CaSrNCl (space group P-3m1); LDA; incompressibility 67 GPa
cesium sodium indium iodide Cs2NaInI4 (space group P2/m); PBEsol; volume per atom 45 Å^3/atom
beryllium aluminum selenide BeAl2Se4 (space group I-4); r2SCAN+rVV10; volume per atom 22 Å^3/atom
Cu2Pt2AsPS4 (space group Cm), 4 GPa; r²SCAN; longest center-to-vertex distance in the Cu coordination polyhedron 2.262 Å; (V − V0)/V0 -2.963 %
intermetallic CaPdCu4 (space group F-43m); HISS; volume per atom 15 Å^3/atom
cesium lanthanum oxide CsLaO2 (space group R3m); LDA; computed VBM–CBM gap 3.0 eV
Al4SbPBi2 (space group I-4); HSE06; E_form -0.2 eV per atom
AlPSnS (space group P3m1); LDA; computed VBM–CBM gap 0.4 eV
intermetallic TiAgCu (space group I4mm), lattice parameters set to ZrAgCu values; PBEsol; magnetization M 0.2 μB per atom
intermetallic ZrAu2CuZn2 (space group C2/m); AM05; density of states within about 0.4 eV of the Fermi energy 0.509 states/eV per atom
silver mercury gallium telluride AgHg2GaTe4 (space group I-42m); SG4 (remark: without LO-TO splitting); highest-frequency Γ mode without LO–TO splitting 195 cm-1
Co2B (space group C2/m); r2SCAN+rVV10; volume per atom 9 Å^3/atom [experimental value: Co2B (I4/mcm): volume = 8.85 Å³/atom (diffraction)]